At the DFT-r2SCAN level, NiPt2Fe (space group P4/mmm) (sheared by +4.5% between the [110] and [001] axes) shows a N(E) within ~0.2 eV of EF of 0.569 states/eV per atom, an average electron speed at the Fermi level of 4.421 10⁵ m/s, a spin polarization around the Fermi energy of -52.44 %, a largest on-site spin moment of 3.493 μB, a strain energy per atom of 10.74 meV/atom and a shearing stress (τ) of 5.641 GPa. According to DFT-r2SCAN, KCN (potassium cyanide) (space group Cc) (pressurized to 0.5 GPa) has a median energy of optical excitations of 10.56 eV. At the DFT-PBEsol level, In2GaP2As (space group Immm) (at 15 GPa) (remark: doubtful) shows a k at 589 nm of 2.224. According to DFT-PBEsol, Ta3NaLi2O9 (space group P-3m1) has a calculated lowest direct bandgap of 2.375 eV. Experimentally, SrO (Fm-3m) has a bulk modulus of 88 GPa (ultrasonic pulse-echo). According to DFT-PBEsol, zinc-blende strontium monoxide (space group F-43m) (remark: doubtful) has a bulk modulus of 66 GPa. At the MACE-MPA-0 (machine-learned potential) level, La4SnSbTe2 (space group P2/m) (remark: without LO-TO splitting) shows a maximum zone-center phonon frequency (no LO-TO splitting) of 128 cm⁻¹. At the DFT-PBEsol level, InNi2PtSc4 (space group R-3m) shows a heat of formation of -0.6 eV per atom. According to DFT-PBEsol, post-aragonite calcium carbonate has a calculated energy band gap of 4.2 eV.